In the lab, AsB (F-43m) shows a volume of 13.63 Å³/atom (diffraction). At the mBEEF level, zinc-blende AsB shows an average volume per atom of 13.6 Å³/atom.

At the PET-OMat-S (machine-learned potential) level, HgSe4SiTl2 [#121] ((100) in-plane biaxial strain of +3%) shows an average volume per atom of 29.8 Å³/atom.

When As2Se3 (C2/m) is measured, the volume is 23.13 Å³/atom (diffraction). At the rVV10 level, As2Se3 [#12] shows an average volume per atom of 25.1 Å³/atom.

According to r²SCAN, Ca2La4Mn2NO [#139] has an average volume per atom of 25.5 Å³/atom.

At the HSE06 level, BGaTi [#187] ((0001) in-plane biaxial strain of -0.5%) shows an average volume per atom of 12.0 Å³/atom.

At the PET-OMat-S (machine-learned potential) level, Fe5Hf [#216] (at 7.5 GPa) shows an average volume per atom of 12.3 Å³/atom.

At the PBEsol level, K2SiN2 [I4/mmm] shows an average volume per atom of 21.1 Å³/atom.

At the vdW-DF level, Ba3WO6 [C2/m] shows an average volume per atom of 17.8 Å³/atom.

At the LDA level, Ag2Ti [#129] shows an average volume per atom of 16.0 Å³/atom.

At the LDA level, antiperovskite Sc3AlC [Pm-3m] shows an average volume per atom of 17.3 Å³/atom.

Measurements on O6Pb2SbY (C2/c) find a volume of 14.33 Å³/atom (300 K, diffraction). At the r2SCAN+rVV10 level, O6Pb2SbY [#12] shows an average volume per atom of 14.2 Å³/atom.

At the r²SCAN level, Al3As2Sb [#119] ((001) in-plane biaxial strain of -1.5%) shows an average volume per atom of 24.6 Å³/atom.

According to PBEsol, Be4SO3 [Amm2] (-1% biaxial strain in the (001) plane) has an average volume per atom of 8.7 Å³/atom.

According to MACE-MPA-0 (machine-learned potential), N4Nb4OS3 [#1] has an average volume per atom of 14.3 Å³/atom.

At the PBEsol level, CaIO6Rh [#149] shows an average volume per atom of 12.9 Å³/atom.

At the HSE06 level, Ge2Rh2Ti [#139] shows an average volume per atom of 15.7 Å³/atom.